First-principles data

According to GGA-PBE, SiGeO4 [C2221] has a volume of 15.3 Å³/atom.

According to LDA, NaCl-type tin selenide has a volume of 25.4 Å³/atom. In experiments on it, the volume is 27.27 Å³/atom (diffraction).

According to GFN1-xTB (tight binding), InGa2Al3As2P4 [P1] has a volume of 22.5 Å³/atom.

According to r²SCAN, In1 O7 Sc1 Si2 [C2] has a volume of 11.8 Å³/atom.

At the PET-MAD-S 1.6 (machine-learned potential) level, Ge2TeS [P4/mmm] shows a volume of 23.6 Å³/atom.

According to Stillinger-Weber (force field), Cd2 S4 Te1 Zn3 [Imm2] has a volume of 23.4 Å³/atom.

According to LDA, Al1 As3 Ga4 P2 [R3m] has a volume of 21.2 Å³/atom.

According to GGA-PBE, In5AlN4AsP [Cm] has a volume of 18.3 Å³/atom.